At the PET-OMat-S (machine-learned potential) level, the barium strontium zinc arsenide BaSrZnAs₂ (space group Cmc2₁, No. 36) shows an isotropic shear modulus μ (Hill approximation) of 21.16 GPa, a polycrystalline Young's modulus (Hill) of 53.50 GPa, a Hill-averaged Poisson ratio of 0.265, a speed of sound (longitudinal, polycrystalline) of 3.659 km s⁻¹, a shear sound speed (polycrystalline) of 2.070 km s⁻¹ and a Debye temperature from elastic constants of 221.6 K.

At the HSE06+D3 level, B₂ClBr₅ (space group Pm, No. 6) (at 2 GPa) shows a unit-cell parameter a of 6.147 Å, a b-axis lattice constant of 6.463 Å, a lattice parameter c of 6.173 Å, a theoretical density of 3.562 g/cm^3, an average nearest-neighbour interatomic distance of 1.846 Å and a shortest Cl–neighbor distance in the first coordination shell of 1.724 Å.

At the PBEsol level, Ta₂NbCN₂ (space group Imm2, No. 44) shows an average volume per atom of 11.5 A^3/atom.

At the PBEsol level, GeSi4C (space group Cm) shows a density of electronic states g(E) within roughly 0.4 eV on either side of the Fermi level of 0.151 states/eV per atom.

According to HSEsol, the silver lithium copper bromide AgLiCu₂Br₄ (space group I222, No. 23) (on the lattice of KLiCu2Br4) (remark: without LO-TO splitting) has a highest Γ-point phonon frequency of 268 cm^-1.

According to PBEsol, the palladium silicide Pd₃Si₂ (space group R-3m, No. 166) (+1.2% biaxial strain in the (0001) plane) has a density of electronic states g(E) within roughly 0.2 eV on either side of the Fermi level of 0.487 states/eV per atom and an avg. in-plane stress (+ = tension) of 2.871 GPa.

According to PET-MAD-S 1.6 (machine-learned potential), Sc5Ga3N8 (space group R-3m) has an isotropic shear modulus μ (Hill approximation) of 119.1 GPa, a polycrystalline Young's modulus (Hill) of 302.9 GPa, an elastic tensor component C11 of 436.1 GPa, an elastic tensor component C12 of 138.9 GPa, an elastic tensor component C13 of 102.4 GPa and an elastic tensor component C33 of 433.8 GPa.

According to HSE06, Hf₂N₂S (space group P-3m1, No. 164) (at 4 GPa) has a calculated band gap E_g of 1.82 eV.

At the Stillinger-Weber (force field) level, HgTe (mercury telluride) (space group F-43m, No. 216) (+2% uniaxial strain along [111]) shows a frequency of the lowest Γ-point optical mode (negative values denote imaginary frequencies) of 168.9 cm^-1.

At the PBEsol level, Lu2GeMoO8 (space group I-4) shows a formation energy per atom of -2.70 eV per atom.

At the HSE06 level, Si₂GeSn (space group Cm, No. 8) (-1.5% uniaxial strain along [010]) shows an average volume per atom of 24.8 A^3/atom.

According to r2SCAN+D3(BJ), the copper tin bromide Cu₂SnBr₆ (space group R-3, No. 148) has a CBM effective mass of 0.23 m0.

At the HSE06 level, Z phase (NbCrN) (+1% uniaxial strain along [001]) shows an average volume per atom of 10.9 A^3/atom. Measurements on unstrained NbCrN (P4/nmm) find a volume of 11.36 Å³/atom (diffraction).

According to HSE06, Heusler LiAg₂In (space group Fm-3m, No. 225) has a calculated band gap E_g of 0.00 eV.

According to r²SCAN, the Ti-Ag compound TiAg (space group P-6m2, No. 187) (3 + 3 superlattice) has a phonon resistivity ρ_ph perpendicular to c at room temperature of 53.18 μΩ-cm, a phonon-limited resistivity along the c axis at room temperature of 211.9 μΩ-cm, an e-ph coupling constant of 0.594 and an electronic MFP λ_e (T = 300 K) of 3.368 nm.

At the PET-OMat-S (machine-learned potential) level, the Li-Pt-Ga compound LiPtGa (space group P6₃/mmc, No. 194) shows a frequency of the lowest Γ-point optical mode (negative values denote imaginary frequencies) of -33.15 cm^-1.